Computed values

1. Cd1 Cu2 Pb1 S2 Se2 (Fmm2): HISS+SOC mean atomic volume 23 Å³ per atom
2. Co1 In2 Zr6 (P-62m): GGA-PBEsol mean atomic volume 21 Å³ per atom
3. As1 Hf2 Ti2 (P-3m1): HSE mean atomic volume 20 Å³ per atom
4. As1 Cu3 S3 Se1 (R3m): r2SCAN-L mean atomic volume 19 Å³ per atom
5. Ag1 Li1 O4 Sr2 (P4/mmm): PET-OMat-S+D3(BJ) (machine-learned potential) mean atomic volume 14 Å³ per atom
6. C2 N1 V3 (Immm), +1% biaxial strain in the (001) plane: r²SCAN mean atomic volume 9 Å³ per atom
7. Al1 Co1 Ir1 Ti1 (F-43m): MS-PBEl mean atomic volume 13 Å³ per atom
8. Ba1 F1 Ge1 Sc1 (P4/nmm): BEEF-vdW mean atomic volume 26 Å³ per atom
9. Ge1 Si5 (I-4m2), -2.4% uniaxial strain along [001]: PET-OMat-S (machine-learned potential) mean atomic volume 21 Å³ per atom
10. MgZn4SSe4 (I-4m2), +1% uniaxial strain along [001]: HSE mean atomic volume 23 Å³ per atom
11. Cd7 Hg1 S8 (P3m1): r²SCAN mean atomic volume 25 Å³ per atom
12. mercury(II) telluride (P42/mnm), +1% biaxial strain in the (001) plane: DFT-LDA mean atomic volume 36 Å³ per atom [measured: unstrained HgTe (F-43m): volume = 34.01 Å³/atom (diffraction)]
13. CaPdAl6 (P4/mmm), -0.8% biaxial strain in the (001) plane: MACE-MPA-0 (machine-learned potential) mean atomic volume 19 Å³ per atom
14. Ge1 Sn1 (P-6m2): r2SCAN+SOC mean atomic volume 29 Å³ per atom
15. 3R-molybdenum(IV) selenide, -0.75% uniaxial strain along [11-20]: PET-OMAD-S+D3(BJ) (machine-learned potential) mean atomic volume 19 Å³ per atom
16. K2AcLuSe4 (P2/m): MACE-MPA-0 (machine-learned potential) mean atomic volume 32 Å³ per atom
17. Al1 Ga1 Li2 S2 Se2 (C2): r²SCAN mean atomic volume 21 Å³ per atom
18. Al2TeSe (P-6m2): DFT-LDA mean atomic volume 27 Å³ per atom
19. Heusler TiPd2Sn: BEEF-vdW mean atomic volume 17 Å³ per atom
20. Ge1 Ti1 (Cmcm): MACE-MPA-0 (machine-learned potential) mean atomic volume 16 Å³ per atom
21. Br4 Hg1 In2 Pb1 (C2/m): r2SCAN+SOC mean atomic volume 33 Å³ per atom
22. cadmium(II) telluride (P42/mnm): SevenNet-0 (machine-learned potential) mean atomic volume 38 Å³ per atom [measured: CdTe (F-43m): volume = 34.01 Å³/atom (diffraction)]
23. In1 N6 Sc3 Y2 (P3m1): r²SCAN mean atomic volume 13 Å³ per atom
24. manganese mononitride (I4/mmm): HSE mean atomic volume 9 Å³ per atom